Al5 B1 N6 (P3m1, trigonal) by HSE06 hybrid DFT => computed band gap E_g 5.54 eV
cubic CuTi2S4, under 1.5 GPa by DFT-LDA => computed band gap E_g 0.00 eV [expt.: CuTi2S4 (spinel, Fd-3m) at ambient pressure: band gap 0 eV (metallic, no gap)]
Hf3Ti4N7 (R-3m), +1.6% biaxial strain in the (0001) plane, other dimensions held by DFT (PBE) => computed band gap E_g 0.00 eV
Al3 Cu2 In1 (Fmm2, orthorhombic) by AM05 => computed band gap E_g 0.00 eV
Hf1 O4 Sn1 (P-4m2, tetragonal) by revPBE => computed band gap E_g 1.82 eV
Ga2 In1 N3 (R3, rhombohedral), [0001] axis strained uniaxially by -0.8% by HSE06@PBE => computed band gap E_g 1.98 eV
NbHg (Pmma) by r2SCAN meta-GGA => computed band gap E_g 0.00 eV
Bi1 Na1 O6 Ti2 (R3, rhombohedral) by HSE06 hybrid DFT => computed band gap E_g 4.05 eV [expt.: Na0.5Bi0.5TiO3 (alloy, R3c): optical gap 3.03 eV (ceramic, direct-gap Tauc plot, UV-visible Tauc plot)]
CuAu-ordered GaAlAs2 (P-4m2, tetragonal) by GW (G₀W₀@LDA) => computed band gap E_g 1.27 eV
Br1 Cu1 F1 Li1 (P3m1, trigonal) by HSE06 hybrid DFT => computed band gap E_g 2.24 eV
La4 O9 Y2 (C2/m, monoclinic) by DFT-LDA => computed band gap E_g 3.78 eV
O8 Si3 Ti1 (C2, monoclinic) by HSE06 hybrid DFT => computed band gap E_g 6.26 eV
F4 Na1 Tl1 (R-3m, rhombohedral) by DFT (PBEsol) => computed band gap E_g 2.61 eV
spinel MgAl2S4, under biaxial strain of -0.5% in the (001) plane by r2SCAN meta-GGA => computed band gap E_g 2.97 eV [expt.: unstrained MgAl2S4 (Pnma): band gap 4.14 eV (single crystal, 300 K, optical energy gap)]
Ag2 In1 Mg1 (Fm-3m, cubic) by r2SCAN meta-GGA => computed band gap E_g 0.00 eV
In4 S3 Se1 (P-6m2, hexagonal) by HSE06@PBE => computed band gap E_g 1.41 eV